When the neutral Ga vacancy (site 1 of 5) in triclinic As1 Ga5 In2 P6 in No. 1 (supercell size: 42 atoms) is calculated with PBEsol+D3(BJ), the computed gap between filled and empty levels is 0.000 eV.
We ran PBEsol+D3(BJ) on a 2D sheet of tetragonal Bi2 Br1 Cl1 O2 in No. 99 (layer count 2) (remark: doubtful) and found that its electron affinity is 5.2 eV.
When monoclinic C8N4H24BrCl in No. 4 is calculated with GGA-PBEsol (remark: doubtful), the hole mass (harmonic mean over directions) is 2.632 m_e.
We ran LDA on a (110)-oriented tetragonal Ag1 Ni1 Pt4 surface in No. 123 (slab thickness = 3.9 Å) and found that its work function is 5.6 eV.
We ran r2SCAN+SOC on the neutral Ca vacancy in tetragonal Ca4 Ga1 Sb1 in No. 123 (24-atom simulation cell, with respect to the elemental phases) and found that its formation energy is 1.8 eV.
We ran PBEsol+SOC on orthorhombic Al1 Mn5 in No. 65 and found that its density of states within about 0.2 eV of the Fermi level is 1.100 states/eV per atom, its largest spin moment on one atom is 2.508 μB and its largest orbital moment on one atom, in size is 0.008 μB.
We ran HSE06 on a (10-10)-oriented hexagonal Co1 Ga3 Ti2 surface in No. 194 (slab thickness = 13.0 Å) and found that its density of states within about 0.2 eV of the Fermi level is 0.268 states/eV per atom, its spin polarisation near the Fermi level is 4.99 % and its largest spin moment on one atom is 1.640 μB.
We ran HSE06 on the neutral S vacancy in rhombohedral Co1 S6 Ti3 in No. 148 (30-atom simulation cell, with respect to the elemental phases) (remark: doubtful: it includes the strain energy of another functional's geometry) and found that its formation energy is 2.8 eV.
When monoclinic B4 Cr1 Mo3 in No. 8 is calculated with PET-OMat-S (machine-learned potential), the volume is 10 Å³ per atom.
We ran LDA on a (010)-oriented orthorhombic Ca1 Cu2 Ga4 Y1 surface in No. 38 (slab thickness = 10.6 Å) (remark: doubtful: it includes the strain energy of another functional's geometry) and found that its surface energy is 1.5 J/m².
When tetragonal Ag1 In5 Se8 in No. 111 is calculated with GGA-PBEsol, the shear modulus (Hill average) is 15.03 GPa, the Young's modulus (Hill average) is 38.76 GPa, the elastic constant C11 is 45.59 GPa, the elastic constant C12 is 30.58 GPa, the elastic constant C13 is 22.24 GPa and the elastic constant C33 is 38.53 GPa.
We ran TASK on the (110) surface of KAgC2 in P4/mmm (12.0 Å film) and found that its ionization energy is 5.1 eV.
When W replacing Zr in hexagonal Hf2 N4 Nb1 Zr1 in No. 187 (1 of 4 replaced) is calculated with HSEsol, the density of states within about 0.4 eV of the Fermi level is 0.280 states/eV per atom.
When a neutral Ga vacancy (site 2 of 3) in Mg2AgGa8 in P4/mmm (33-atom cell, from the pure elements) is calculated with MS-PBEl (remark: doubtful: it includes the strain energy of another functional's geometry), the formation energy is 0.7 eV.
When a (10-11)-oriented hexagonal close-packed Ni surface (slab thickness = 5.6 Å) is calculated with vdW-DF2, the work function is 4.7 eV. Experimentally, Ni (fcc, Fm-3m) has a work function of 5.15 eV.
When the neutral As vacancy (site 2 of 2) in orthorhombic As3 Rb2 in No. 69 (supercell size: 30 atoms) is calculated with GGA-PBEsol, the net spin moment of the cell is 1.012 μB and the largest spin moment on one atom is 0.133 μB.
When gamma-GaSe is calculated with B3LYP, the computed widest gap near the Fermi level is 2.086 eV and the computed gap between filled and empty levels is 2.086 eV. Experiment gives it a band gap of 2.1 eV (Photoluminescence).
We ran r²SCAN on rhombohedral C4 Mg3 N8 Zn1 in No. 166 and found that its electron effective mass is 0.63 electron masses.
When the neutral Sr vacancy in tetragonal Ir4 Sn4 Sr3 in No. 121 (33-atom simulation cell, with respect to the elemental phases) is calculated with HSE06 (remark: doubtful: it includes the strain energy of another functional's geometry), the formation energy is 2.5 eV.
When Cu3Si2 in R-3m is calculated with N12 (remark: doubtful: it includes the strain energy of another functional's geometry), the formation energy is -0.1 eV per atom.
We ran r2SCAN+SOC on B replacing C in monoclinic C1 Hf2 N2 Nb2 in No. 5 (1 of 5 replaced) and found that its density of states within about 0.4 eV of the Fermi level is 0.416 states/eV per atom.
When trigonal Ag2 Co5 Cu1 in No. 156 is calculated with LDA, the density of states within about 0.4 eV of the Fermi level is 0.938 states/eV per atom, the spin polarisation near the Fermi level is -54.99 % and the largest spin moment on one atom is 1.620 μB.
We ran GGA-PBEsol on VCo5Zn2 in I4/mmm and found that its density of states within about 0.4 eV of the Fermi level is 1.151 states/eV per atom.
When the neutral Cu interstitial in orthorhombic C1 Si15 in No. 35 (32-atom simulation cell, Si-rich chemical potentials) is calculated with HSE06 (remark: doubtful: it includes the strain energy of another functional's geometry), the formation energy is 1.5 eV.
When orthorhombic Ge1 Hf1 V1 in No. 69 is calculated with r²SCAN, the volume is 16 Å³ per atom.
When a neutral Pd vacancy (site 2 of 5) in HfPd14Al in P4/mmm (32-atom cell) is calculated with r2SCAN+SOC, the density of states within about 0.4 eV of the Fermi level is 0.924 states/eV per atom.
We ran HSE06 on the neutral Pd vacancy (5-fold site) in tetragonal In1 La2 Pd3 Sn4 in No. 115 (30-atom simulation cell, with respect to the elemental phases) (remark: doubtful: it includes the strain energy of another functional's geometry) and found that its formation energy is 1.8 eV.
We ran r²SCAN on the neutral Y vacancy in hexagonal Au1 O2 Y1 in No. 194 (32-atom simulation cell, with respect to the elemental phases) and found that its formation energy is 12.8 eV.
We ran GGA-PBEsol on a (10-10)-oriented trigonal Br6 Cr1 Li1 Rb2 surface in No. 164 (slab thickness = 6.3 Å) and found that its ionization energy is 5.2 eV.
We ran GGA-PBEsol on CdHg4Te5 in Imm2 and found that its bulk modulus is 42 GPa.
We ran SevenNet-0 (machine-learned potential) on trigonal Co2 Cu3 Ni1 in No. 156 and found that its elastic constant C44 is 29.74 GPa, its Poisson's ratio (Hill average) is 0.375, its longitudinal speed of sound in a polycrystal is 4.953 km/s, its transverse speed of sound in a polycrystal is 2.217 km/s and its elastic Debye temperature is 331.4 K.
We ran GGA-PBEsol on Zn replacing S in orthorhombic InS (1 of 16 replaced) and found that its lattice constant a is 3.922 Å, its lattice constant b is 11.43 Å, its lattice constant c is 3.918 Å, its mean distance from the doped site to its 3 nearest neighbours is 2.729 Å and its change in volume per atom is -4.836 %.